Simulation summary

formula	symmetry	system	method	volume [Å³/atom]	observed
ZrSi₂	Cmcm	+3% uniaxial strain along [100]	MS-B86bl	16.9	unstrained ZrSi2 (Cmcm): volume = 16.71 Å³/atom (diffraction)
BaSbAs	Amm2	-	r2SCAN+SOC	32.8	-
BeCdSn₂SbAs₃	Cm	-	HISS	26.0	-
cubic diamond (C)	-	-1.5% uniaxial strain along [110]	GFN1-xTB (tight binding)	5.5	unstrained C (Fd-3m): volume = 5.67 Å³/atom (diffraction)
Rb2AuH5	I4mm	+2.4% biaxial strain in the (001) plane	HSE06	20.8	-
CsAgHgSe₂	I4̄m2	-	PBEsol	27.7	-
Cd₂B	P3̄m1	-	OFR2	16.1	-
La₄O	Pm3̄m	-2.4% biaxial strain in the (110) plane	LDA	26.0	-
CdMg₂S₂Se	R3m	-	HSE06	24.7	-
TaHfMo₄	P3̄m1	-	PBEsol	16.4	-
rock-salt SnSb	Fm-3m	-	TM	27.7	volume = 28.79 Å³/atom (diffraction)
laitakarite (Bi₄Se₃)	-	-	HSE06+D3(BJ)	28.7	volume = 30.08 Å³/atom (diffraction)
Cu₂HgSnSe₂STe	Cm	-	r2SCAN	25.1	-
VS	Pnma	+0.5% biaxial strain in the (001) plane	HSE06	13.4	unstrained VS (Pnma): volume = 14.11 Å³/atom (diffraction)
Pb₂CaAsBr₂Cl	P4/mmm	-	LDA	29.5	-
PS₂	C2/m	-	r2SCAN+D3(BJ)	20.4	-
Sr₂Mg₂PdPtSi₄	C222	+2.25% biaxial strain in the (100) plane	rVV10	20.7	-
Zn₂C	P3̄m1	-	r2SCAN	12.7	-
MgZn₅S₂Se₄	Cm	-	MACE-MPA-0+D3(BJ) (machine-learned potential)	22.2	-
Ca2AuGa3	Cm	-	r2SCAN+SOC	21.0	-
Sc₂HfZrTi₄Sb₄	Amm2	-	optB88-vdW	20.9	-
GaAl₂N₂Sb	P2₁	-	r2SCAN	14.9	-
InAl2P2As	I-4m2	-3% biaxial strain in the (110) plane	SG4	22.0	-
NaH₂N	P4̄2₁m	-1.5% biaxial strain in the (001) plane	PBEsol+D3(BJ)	8.5	unstrained NaH2N (Fddd): volume = 11.79 Å³/atom (diffraction)
ScGaAl₂N₄	P3m1	-0.5% uniaxial strain along [0001]	PET-OMat-S (machine-learned potential)	11.9	-
YPd₂As₂	P3̄m1	-	OFR2	19.2	-
Hf₂SSe₂Te	P3m1	-	rVV10	26.3	-
TiSiO4	P2/c	-	r2SCAN	8.9	-
SnS₂	R3̄m	-	optB88-vdW	24.1	-
YNiAuZn	R3m	-	SevenNet-l3i5 (machine-learned potential)	18.6	-
Y₃Ir₂CuAl₃	P6̄2m	-	r2SCAN+rVV10	18.7	-
Al₄NiZn₃	P4/mmm	-	SevenNet-l3i5 (machine-learned potential)	15.0	-